With r2SCAN, we obtain for CsFrH₂Pt in Cmcm an average high-frequency dielectric constant of 4.608 and a mean long-wavelength refractive index of 2.147.

With r2SCAN, we obtain for NiPtAs2 in P-3m1 a softest optical mode frequency at q = 0 (negative if unstable) of 59.19 cm-1.

With PET-OMat-S (machine-learned potential), we obtain for Ir₂Si₃ in P6₃/mmc an elastic constant C44 of 82.06 GPa and a polycrystalline Poisson's ratio ν (Hill average) of 0.362.

With PBEsol on HSE06 bands with spin–orbit coupling, we obtain for ordered Ge₀.₂₅Si₀.₇₅ in Pmmn (biaxial ε∥ = +3%, (001) plane) (remark: doubtful) an isotropic average of the electron mobility at room temperature of 2111 cm²/(V s), an average in-plane electron mobility at room temperature (strain plane) of 2933 cm²/(V s), an electron mobility perpendicular to the strained plane at room temperature of 466.4 cm²/(V s), a μp at room temperature (isotropic average) of 9344 cm²/(V s), an average μh in the strain plane at room temperature of 7806 cm²/(V s) and a hole mobility perpendicular to the strained plane at room temperature of 12420 cm²/(V s).

With r2SCAN, we obtain for ordered Ta₀.₅Nb₀.₅N in Pmc2₁ a lattice parameter a of 3.200 Å, a b-axis length of 5.700 Å, a unit cell dimension c of 5.649 Å, a D_calc of 9.731 g/cm^3 and a mean nearest-neighbor separation of 2.047 Å.

Calculations on NScY₂Zn in P4/mmm with optB86b-vdW yield a DOS within ~0.4 eV of EF of 0.667 states/eV per atom.

Calculations on F₆Ge₄S in R3 (P = 3 GPa) with rVV10 yield a calculated energy band gap of 2.69 eV.

Calculations on Mg₂NiO₃ in Immm with r²SCAN+rVV10 (remark: doubtful) yield an electron effective mass of 2.28 m_0.

Calculations on B2 RhAl in Pm-3m (-1% biaxial strain in the (111) plane) with optPBE-vdW yield a DOS within ~0.2 eV of EF of 0.329 states/eV per atom, an average electron speed at the Fermi level of 5.088 10⁵ m/s, a ΔE vs. the undeformed cell of 3.131 meV per atom and an average in-plane normal stress (+ tensile, − compressive) of -3.648 GPa.

Calculations on Mg2Zn5S7 in R3m with CAM-B3LYP yield a calculated energy band gap of 6.26 eV.

With PBEsol, we obtain for Mg4SeO3 in Pm-3m (remark: doubtful: the cell and its end members may not have kept one structure) a ΔE_mix vs. Fm3̄m MgO and Fm3̄m MgSe of 518.2 meV per atom.

With LDA, we obtain for As₂Pt in C2/c a modulus of rigidity (Hill average) of 55.44 GPa, a modulus of elasticity (Hill average) of 142.6 GPa, a polycrystalline Poisson's ratio ν (Hill average) of 0.286, a longitudinal sound velocity vl (polycrystalline) of 4.309 km s⁻¹ and a polycrystalline transverse sound velocity of 2.359 km s⁻¹.

With r2SCAN, we obtain for Cd₅S₃SeTe₂Zn in Cm (-3% (010) biaxial strain, out-of-plane dimension fixed) (remark: without LO-TO splitting) a highest-frequency Γ mode without LO–TO splitting of 317 cm-1.

With HSE06, we obtain for Ni₅Si in C2/m a net magnetic moment μ of 0.54 μB per atom.

Calculations on BiRhBr6 in C2 with RS-DDH+SOC yield a calculated lowest direct band-gap energy E_dir of 2.756 eV.

Calculations on FK in Fm3̄m (biaxial ε∥ = -0.8%, (111) plane) with r2SCAN (remark: without LO-TO splitting) yield a highest-frequency Γ mode without LO–TO splitting of 203 cm-1. Experimentally, unstrained FK (Fm-3m) has a highest zone-centre phonon of 185.8 cm⁻¹.

With PET-OMAD-S (machine-learned potential), we obtain for Cd₂MgSe₃ in Cmc2₁ (biaxial ε∥ = -1%, (001) plane) a ΔE vs. the undeformed cell of 1.353 meV per atom and an average in-plane normal stress (+ tensile, − compressive) of -0.779 GPa.

With HSE06, we obtain for AgBiCa in F4̄3m a calculated energy band gap of 0.00 eV.

Calculations on MgZn3Se3Te in Pmm2 (on the lattice of CdZn3Se3Te) with PET-OMAD-S (machine-learned potential) (remark: without LO-TO splitting) yield a highest-frequency Γ mode without LO–TO splitting of 303 cm-1.

Calculations on FeTi₂ in Cmcm with HSE06 yield a calculated energy band gap of 0.00 eV.

Calculations on NaKAuP in Ama2 with DD-r²SCANH+SOC yield a calculated lowest direct band-gap energy E_dir of 1.673 eV.

Calculations on Ag₂SiTe₃ in P2₁/c with SevenNet-0 (machine-learned potential) yield an average volume per atom of 29.8 Å3/atom.

With r2SCAN, we obtain for Fe₃Mn₂ in Fmmm (P = 12 GPa) a net magnetic moment μ of 1.81 μB per atom.

Calculations on CrO in P42/mmc with MS-B86bl (remark: not the ground state) yield a DOS within ~0.2 eV of EF of 0.282 states/eV per atom, an average electron speed at the Fermi level of 4.694 10⁵ m/s, a spin polarization near EF of -36.30 % and a largest on-site spin moment of 3.207 μB.